Simulation summary

tetragonal Al2AsSb (P-4m2), +1.5% biaxial strain parallel to (001) | PBEsol | lattice constant a: 4.247 angstrom | c: 5.827 angstrom | theoretical density: 3.960 g/cc | average nearest-neighbour interatomic distance: 2.546 angstrom | d_min(As–first shell): 2.514 angstrom | longest center-to-vertex distance in the As coordination polyhedron: 2.514 angstrom
MoB (P-6m2) | PBEsol | softest optical mode frequency at q = 0 (negative if unstable): 451.6 cm⁻¹
c-BN, -1% biaxial strain parallel to (111) | GW (G0W0 from PBE) | calculated minimum direct band gap: 10.89 eV [observed: BN (hexagonal (layered), P63/mmc): smallest direct gap 6.42 eV (film, 300 K, photocurrent excitation spectroscopy)]
trigonal CaZn2As2 (P-3m1) | PBEsol (remark: without LO-TO splitting) | highest-frequency Γ mode without LO–TO splitting: 215 cm⁻¹